compound  space group  case  theory  remark  result  expt.
Cs2LiAlH6  Fm-3m  -  DFT-PBEsol  without LO-TO splitting  highest zone-center phonon frequency 1339 cm⁻¹  -
cubic RbSe<sub>4</sub>I  F-43m  -  DFT-PBE  -  density of states within about 0.2 eV of the Fermi level 1.680 states/eV per atom  -
CsCl-type AlRu  -  ε_[111] = -1%, uniaxial  DFT-PBEsol  -  density of states within about 0.2 eV of the Fermi level 0.766 states/eV per atom; mean Fermi velocity 5.726 10⁵ m/s; energy relative to the unstrained cell 1.519 meV/atom; uniaxial stress, positive in tension -3.622 GPa  -
trigonal AlBN<sub>2</sub>  P3m1  -3% (0001) biaxial strain  DFT-PBEsol  without LO-TO splitting  highest zone-center phonon frequency 1030 cm⁻¹  -
monoclinic Hf<sub>2</sub>Zr<sub>4</sub>C<sub>3</sub>N<sub>3</sub>  C2/m  +2.4% (100) biaxial strain  DFT-PBE  -  lattice constant a 10.28 Å; lattice constant b 4.740 Å; lattice constant c 6.721 Å; density 8.580 g/cm³; mean distance to the nearest neighbour 2.307 Å; shortest distance from Zr to its first shell of neighbours 2.310 Å  -
monoclinic Si<sub>4</sub>C<sub>3</sub>Ge  Cm  ε_[100] = -3%, uniaxial  DFT-PBE  -  density of states within about 0.2 eV of the Fermi level 0.123 states/eV per atom; energy relative to the unstrained cell 10.48 meV/atom; uniaxial stress, positive in tension -8.575 GPa  -
18H-SiC  P3m1  +2% biaxial strain in the (11-20) plane  PET-MAD-S 1.6 (machine-learned potential)  -  volume 10.7 Å³ per atom  unstrained SiC (R3m): volume 10.34 Å³/atom (diffraction)
monoclinic HfSi<sub>5</sub>Ge<sub>5</sub>C  Cm  -  PET-OMAD-S (machine-learned potential)  -  bulk modulus 88 GPa  -
LuGaO3  R3c  -  MACE-MPA-0 (machine-learned potential)  -  lowest optical phonon at the zone centre (negative if imaginary) 122.0 cm⁻¹  -
tetragonal TiTaO<sub>4</sub>  P-42<sub>1</sub>m  -1.5% (001) biaxial strain  DFT-r2SCAN  -  net magnetic moment 0.17 μB per atom  -
NaPb  P4/mmm  -  AM05  doubtful  mean Fermi velocity 9.787 10⁵ m/s  -
orthorhombic SnSe (tin selenide)  Cmcm  under uniaxial strain of -1.5% in the [100] direction, other dimensions fixed  optB88-vdW  -  mean electron effective mass 0.23 electron masses  -
WMo3O12  Pm  -2.4% uniaxial strain along [100]  HSE06@PBE  -  calculated smallest direct gap 3.226 eV  -
monoclinic Zn<sub>4</sub>Te<sub>3</sub>S  Cm  -  DFT-PBEsol  -  shortest distance from S to its first shell of neighbours 2.366 Å; longest distance from S to its first shell of neighbours 2.443 Å  -
tetragonal SnSi<sub>4</sub>C<sub>5</sub>  I-4m2  +3% (100) biaxial strain  DFT-PBEsol  -  lattice constant c 23.22 Å; density 4.057 g/cm³; mean distance to the nearest neighbour 1.945 Å; shortest distance from Sn to its first shell of neighbours 2.148 Å; longest distance from Sn to its first shell of neighbours 2.163 Å; strain normal to the (100) plane -0.889 %  -
tetragonal Cu<sub>3</sub>Pd<sub>5</sub>  I4/mmm  -  MACE-MPA-0 (machine-learned potential)  -  volume 14.3 Å³ per atom  -
monoclinic Sn<sub>3</sub>Sb  Pm  at the lattice parameters of Bi<sub>3</sub>Sb  DFT-PBE  -  density of states within about 0.2 eV of the Fermi level 0.678 states/eV per atom  -
hexagonal close-packed platinum  -  -  DFT-PBE  -  lattice constant a 2.758 Å; lattice constant c 4.763 Å; density 20.65 g/cm³; mean distance to the nearest neighbour 2.758 Å; shortest distance from Pt to another atom 2.758 Å  Pt (native platinum, Fm-3m): density 21.45 g/cm³
InFeNAs  P3m1  -  DFT-PBEsol  -  volume 15.5 Å³ per atom  -
KLiSe  P4/nmm  -0.8% uniaxial strain along [100]  DFT-PBE  -  calculated smallest direct gap 2.571 eV  -
Sn2WCrS8  Pmm2  -  DFT-PBEsol  doubtful: the cells may differ in a second way, such as a distortion that only some of them made, so their differences needn't come from the stated change  density 5.191 g/cm³; mean distance to the nearest neighbour 2.287 Å; lattice constant a 3.135 Å; lattice constant b 9.309 Å; lattice constant c 7.997 Å; mean distance from the Cr site to its 6 nearest neighbours 2.292 Å  -
hexagonal LaTe (lanthanum monotelluride)  P6<sub>3</sub>mc  -  DFT-r2SCAN  -  density 4.954 g/cm³; mean distance to the nearest neighbour 3.102 Å; lattice constant a 4.655 Å; lattice constant c 9.521 Å; shortest distance from La to another atom 3.102 Å  LaTe (cubic, Fm-3m): density 6.68 g/cm³ (theoretical density)
tetragonal Cs<sub>2</sub>Pb<sub>2</sub>Cl<sub>3</sub>Br<sub>3</sub>  P-4m2  -1% (001) biaxial strain  PET-MAD-S 1.6 (machine-learned potential)  -  volume 38.6 Å³ per atom  -
PbSnSeTe  P4/mmm  +3% biaxial strain in the (001) plane, other dimensions held  MACE-MPA-0 (machine-learned potential)  -  energy relative to the unstrained cell 16.88 meV/atom; mean in-plane stress, positive in tension 2.633 GPa  -